| crystal | symmetry | system | experiment | theory | remark | result |
|---|---|---|---|---|---|---|
| ordered Sn0.5Ge0.25Si0.25 | P-4m2 | - | - | PBEsol | without LO-TO splitting | highest Γ-point phonon frequency 329 1/cm |
| AuZn5 | P-62m | at 10 GPa | - | WC | - | density of electronic states g(E) within roughly 0.2 eV on either side of the Fermi level 0.142 states/eV per atom |
| AuLiMgZr | F-43m | - | - | r2SCAN | - | computed direct band gap 0.491 eV |
| Sr2FeAuO6 | R-3 | - | - | PBEsol | not the ground state | unit-cell edge length a 5.601 Å; length of lattice vector c 13.27 Å; density ρ 7.243 g/cm3; mean NN distance 2.028 Å |
| Br6Na2SnSr | R3 | - | - | HSE06 | - | computed band gap 4.24 eV |
| Cs2F4Sr | I4/mmm | (001) biaxial strain, ε = +1% | - | BLYP | - | cell volume per atom 26.2 Å3/atom |
| Ba2Ca2ClSbTe2 | I4/mmm | - | - | r2SCAN+D4 | doubtful: it includes the strain energy of another functional's geometry | heat of formation -1.87 eV per atom |
| zircon O4ScV | - | - | highest zone-centre phonon = 914.2 cm⁻¹ (powder, Raman) | MACE-MPA-0 (machine-learned potential) | without LO-TO splitting | highest Γ-point phonon frequency 899 1/cm |
| AsGa2In3P4 | Imm2 | - | - | r2SCAN | - | electron band mass 0.08 m₀ |
| Ag2SSe3Y2 | Cm | at p = 4 GPa | - | r2SCAN | - | unit-cell edge length a 14.09 Å; cell parameter along the b axis 4.111 Å; length of lattice vector c 6.899 Å; density ρ 5.901 g/cm3; mean NN distance 2.598 Å; minimum distance from Y to its nearest neighbors 2.718 Å |
| Be2CdZnTe4 | P3m1 | - | - | HSE06 | - | computed band gap 2.17 eV |
| K2NaLiZn2O4 | Cm | - | - | PBEsol | - | heat of formation -1.43 eV per atom |
| BrHILa | P6_3mc | - | - | vdW-DF3-opt1 | - | bulk modulus 25 GPa |
| RuZn2Zr3 | P4/mmm | - | - | PBEsol+DMFT | - | largest long-lived d-shell local moment in the paramagnetic state 0.102 μ_B; maximum instantaneous local moment of a d shell 1.483 μ_B; quasiparticle mass renormalisation 1.058 |
| MgO8P2Sn | C2/m | (100) biaxial strain, ε = -0.5% | - | PBEsol | - | ε(0) 8.3 |
| NbNi4V3 | I4/mmm | - | - | HSE06 | - | computed band gap 0.00 eV |
| Fe6AlGaSi4 | I4/mmm | - | - | r2SCAN | without LO-TO splitting | highest Γ-point phonon frequency 454 1/cm |
| Mg2S3TeZn2 | R3m | - | - | PBEsol | - | lowest ω_opt(Γ) (< 0 if imaginary) 28.31 1/cm |
| Al2S3 | Imm2 | in the Al2Se3 lattice | unstrained Al2S3 (α, P61): band gap = 4.1 eV (300 K) | LDA | - | computed band gap 1.96 eV |
| AuSn | Pnma | - | AuSn (P63/mmc): formation enthalpy = -30.51 kJ/mol (273 K, liquid-metal solution calorimetry) | SevenNet-0 (machine-learned potential) | - | heat of formation -0.18 eV per atom |
| MnFe3 | Pm-3m | - | - | r2SCAN+SOC | - | computed band gap 0.00 eV |
| ordered Cs0.5K1.5S | P-4m2 | - | - | HSE06 | - | heat of formation -1.09 eV per atom |
| As2SSc3 | P-3m1 | - | - | PBEsol | - | cell volume per atom 18.9 Å3/atom |
| BeZn3S4 | I-42m | - | - | DD-r2SCANH+SOC | - | computed direct band gap 4.600 eV |